| crystal | symmetry | case | theory | remark | result | measured |
|---|---|---|---|---|---|---|
| FeNiSi4 | R-3m | substitutional copper on the iron site, substitution level 1/4 | DFT (LDA) | - | near-Fermi-level density of states (DOS, window half-width ≈ 0.4 eV) 0.308 states/eV per atom | - |
| Hf5Nb3C8 | P4/mmm | - | DFT-PBE | - | near-Fermi-level density of states (DOS, window half-width ≈ 0.4 eV) 0.245 states/eV per atom | - |
| purple plague (AuAl2) | - | (110) surface plane, 10.7 Å thin film | SevenNet-l3i5 (machine-learned potential) | - | surface energy 1.00 J/m^2 | - |
| (001)-oriented scheelite-type lead tungstate surface | I41/a | 11.9 Å thin film | DFT-PBEsol | - | average nearest-neighbour interatomic distance 1.917 Å; z_max − z_min of the slab's atomic positions 10.64 Å; shortest interatomic distance d_min 1.760 Å | - |
| LiZn | - | (001) surface slab, ~7 Å thick | DFT (LDA) | - | electron work function 3.53 eV | - |
| (11-20)-oriented TiMoN2 surface | P-6m2 | 5.2 Å thin film | DFT-PBEsol | - | near-Fermi-level density of states (DOS, window half-width ≈ 0.2 eV) 0.677 states/eV per atom | - |
| (001)-oriented tetragonal barium peroxide surface | - | 13.7 Å thin film | r2SCAN+rVV10 | - | IP 4.64 eV | - |
| NaCl-type tin monosulfide | - | - | DFT (r2SCAN) | - | polycrystalline shear modulus in the Voigt-Reuss-Hill approximation 32.44 GPa; Young's modulus (Voigt–Reuss–Hill average) 82.45 GPa; C11 143.5 GPa; C12 18.11 GPa; C44 20.18 GPa; Poisson's ratio (Voigt–Reuss–Hill average) 0.271 | SnS (Pnma): shear modulus 14.5 GPa (ultrasonic pulse echo), Young's modulus 39.6 GPa (ultrasonic pulse echo), Poisson's ratio 0.251 (polycrystal, 97% dense, ultrasonic longitudinal and transverse speeds) |
| HfTiSn2S8 | P1 | - | TPSS | - | near-Fermi-level density of states (DOS, window half-width ≈ 0.4 eV) 0.132 states/eV per atom | - |
| (11-20)-oriented ordered Mg0.5Zn0.5O surface | P3m1 | 9.9 Å thin film | WC | - | IP 5.55 eV | - |
| WSSe | Pm | Cl substituting for S (site 4 of 4), 12.5% Cl | GFN1-xTB (tight binding) | - | calculated largest energy gap near the Fermi level 0.547 eV; calculated HOMO-LUMO gap 0.000 eV | WSSe (P3m1): optical gap 1.9 eV (film, 1 layer, 0 K, photoluminescence) |
| copper germanide | P-6m2 | - | DFT (LDA) | - | near-Fermi-level density of states (DOS, window half-width ≈ 0.4 eV) 0.331 states/eV per atom | - |
| ordered PbS0.5Se0.5 | R-3m | neutral selenium antisite on the sulfur site, 28-atom cell, μi = μi(pure element) | DFT (LDA) | doubtful: it includes the strain energy of another functional's geometry | energy of formation 0.25 eV | - |
| tetragonal SrHfO3 | I4/mcm | Pb substituting for Sr, 1 in 8 | DFT-PBEsol | doubtful: it includes the strain energy of another functional's geometry | energy of substitution 4.15 eV | - |
| AgAl6 | R-3 | substitutional cadmium on the silver site, substitution level 1/4 | DFT-PBE | - | near-Fermi-level density of states (DOS, window half-width ≈ 0.4 eV) 0.385 states/eV per atom | - |
| RuNi | R-3m | - | DFT-PBE | doubtful: it includes the strain energy of another functional's geometry | heat of formation 0.19 eV/atom | - |
| Ga3Al3As2PSb3 | P31m | (10-10) surface, 12.5 Å film | PBE+D3 | - | IP 4.63 eV | - |
| (10-10)-oriented W2Ta surface | P-3m1 | 15.8 Å thin film | PET-MAD-S 1.6 (machine-learned potential) | - | surface energy 3.51 J/m^2 | - |
| Ru2PtNi | P3m1 | (11-20) surface, 5.4 Å film | DFT-PBEsol | - | average nearest-neighbour interatomic distance 2.477 Å; z_max − z_min of the slab's atomic positions 4.034 Å; shortest interatomic distance d_min 2.421 Å | - |
| Sc2GaN3 | P-3m1 | - | PET-MAD-S 1.6 (machine-learned potential) | - | V/N 10.6 A^3/atom | - |
| zirconium nitride | - | (10-10) surface slab, ~8 Å thick | DFT-PBE | - | electron work function 3.42 eV | - |
| CdHgSe2 | P3m1 | (11-20) surface, 6.5 Å film | DFT-PBEsol | - | average nearest-neighbour interatomic distance 2.593 Å; z_max − z_min of the slab's atomic positions 4.673 Å; shortest interatomic distance d_min 2.561 Å | - |
| Ga3AlN4 | P3m1 | (11-20) surface, 6.3 Å film | DFT-PBEsol | - | average nearest-neighbour interatomic distance 1.858 Å; z_max − z_min of the slab's atomic positions 4.829 Å; shortest interatomic distance d_min 1.791 Å | - |
| TaMoSe3Te | P3m1 | - | optB88-vdW | doubtful | near-Fermi-level density of states (DOS, window half-width ≈ 0.4 eV) 0.427 states/eV per atom | - |